DFT results

Q: What does PBEsol give for Cu3PS4 (copper thiophosphate) (P-43m)?
A: The calculated bandgap energy is 0.00 eV.

Task: estimate the WC result for Co3Cu2La (P6/mmm).
Answer: calculated bandgap energy 0.00 eV

Q: What does HSE06 give for MAX-phase CGaTa2 ((0001)-plane biaxial strain: +1.2%)?
A: The calculated bandgap energy is 0.00 eV.

Measurements on GaS (P63/mmc) find a band gap of 2.53 eV (beta polytype, hexagonal, 300 K, photomodulated reflectance).
Q: What does DD-PBE0 give for β-gallium(II) sulfide (P6_3/mmc)?
A: The calculated bandgap energy is 2.62 eV.